Computed values

Crystal & Symmetry & Case & Method & Remark & Result & observed \\
\hline
ilmenite-type magnesium metastannate & - & - & DFT-PBEsol & - & calculated band gap 2.74 eV & MgSnO3 (phase not stated): optical gap = 3.38 eV (film, direct allowed, spray-deposited from 1:1 Mg:Sn solution, annealed at 500 C, Tauc plot) \\
CoNiTi2O6 & R3 & +3.6% uniaxial strain along [0001] & DFT (r2SCAN) & not the ground state & largest spin moment on one atom 2.530 μB; energy relative to the unstrained cell 8.731 meV/atom; uniaxial stress, positive in tension 7.773 GPa & - \\
PtMn$_3$ & P6$_3$/mmc & uniaxial strain ∥ [1$\bar{1}$00]: +3% & DFT-PBE & - & density of states at the Fermi level 0.502 states/eV per atom & - \\
NbTaLi$_2$O$_6$ & Amm2 & -1.5% isotropic strain within the (100) plane & PET-OMat-S (machine-learned potential) & - & volume 14.1 Å³ per atom & - \\
sinoite (disilicon dinitride oxide) & - & +1% isotropic strain within the (001) plane & DFT-PBE & - & calculated band gap 4.79 eV & - \\
Os$_6$GeAs & R$\bar{3}$m & - & DFT-PBEsol & - & density 18.48 g/cm³; mean distance to the nearest neighbour 2.519 Å; lattice constant a 4.299 Å; lattice constant c 21.71 Å; mean distance from the Os site to its first shell of neighbours 2.775 Å & - \\
InAlAs2 & P-3m1 & on the lattice of GaAlAs2 & DFT (r2SCAN) & without LO-TO splitting & highest zone-center phonon 341 cm⁻¹ & - \\
Sb & Pm-3m & - & DFT-PBEsol & - & density 7.028 g/cm³; mean distance to the nearest neighbour 3.064 Å; lattice constant a 3.064 Å; mean distance from the Sb site to its 6 nearest neighbours 3.064 Å & a = 3.16 Å (diffraction); Sb (trigonal, R-3m): density = 6.62 g/cm³ (293 K) \\